DFT results

Sc4SiS2 [R-3m, rhombohedral]; r2SCAN+rVV10; max. atomic moment 0.34 μB; μ_0M 0.12 T; spin polarization ratio at the Fermi energy (absolute value) 1 %; energetic preference for ferromagnetism over the lowest-lying alternative ordering 6 meV per magnetic atom
Li2Ti2Sb2O [I4/mmm]; r2SCAN+rVV10; max. atomic moment 0.50 μB; μ_0M 0.00 T; spin polarization ratio at the Fermi energy (absolute value) 0.00 %; energetic preference for ferromagnetism over the lowest-lying alternative ordering -29 meV per magnetic atom
UZrN2 [R-3m, rhombohedral]; r2SCAN meta-GGA; max. atomic moment 1.64 μB; μ_0M 0.46 T; spin polarization ratio at the Fermi energy (absolute value) 11 %; energetic preference for ferromagnetism over the lowest-lying alternative ordering 13 meV per magnetic atom
Gd3NbO7 [Cmcm, orthorhombic]; r2SCAN+rVV10 (remark: the magnetic order is undecided); max. atomic moment 6.87 μB; μ_0M 0.00 T; energetic preference for ferromagnetism over the lowest-lying alternative ordering -3 meV per magnetic atom
Fe4CoB2P [I4/mcm]; r2SCAN meta-GGA; max. atomic moment 2.12 μB; μ_0M 1.44 T; spin polarization ratio at the Fermi energy (absolute value) 54 %; energetic preference for ferromagnetism over the lowest-lying alternative ordering 6 meV per magnetic atom; vs expt.: Fe4CoB2P (alloy, tetragonal Cr5B3 type, I4/mcm): saturation moment per atom 0.8387 μB (5 K, SQUID magnetometry)
6R-tantalum(IV) sulfide; r2SCAN+rVV10 (remark: the magnetic order is undecided); max. atomic moment 0.22 μB; μ_0M 0.05 T; spin polarization ratio at the Fermi energy (absolute value) 33 %
Ba2US6 [P42/nmc]; r2SCAN meta-GGA (remark: the magnetic order is undecided); max. atomic moment 1.88 μB; μ_0M 0.10 T; energetic preference for ferromagnetism over the lowest-lying alternative ordering 0.0 meV per magnetic atom
Na2Mn2Si2O7 [P21/c, monoclinic]; r2SCAN+U; max. atomic moment 4.10 μB; μ_0M 0.00 T; energetic preference for ferromagnetism over the lowest-lying alternative ordering -17 meV per magnetic atom
Fe13Zn3 [Amm2, orthorhombic]; r2SCAN meta-GGA; max. atomic moment 2.87 μB; μ_0M 2.06 T; spin polarization ratio at the Fermi energy (absolute value) 50 %; energetic preference for ferromagnetism over the lowest-lying alternative ordering 87 meV per magnetic atom
Li6Mn9O20 [P-1, triclinic]; r2SCAN+U; max. atomic moment 3.33 μB; μ_0M 0.51 T; energetic preference for ferromagnetism over the lowest-lying alternative ordering -1 meV per magnetic atom
Ba7PdAl16O32 [P1, triclinic]; r2SCAN0 (remark: the magnetic order is undecided); max. atomic moment 1.33 μB; μ_0M 0.03 T
Fe5Ni4 [I4/mmm, tetragonal]; r2SCAN meta-GGA; max. atomic moment 2.95 μB; μ_0M 1.94 T; spin polarization ratio at the Fermi energy (absolute value) 58 %; energetic preference for ferromagnetism over the lowest-lying alternative ordering 34 meV per magnetic atom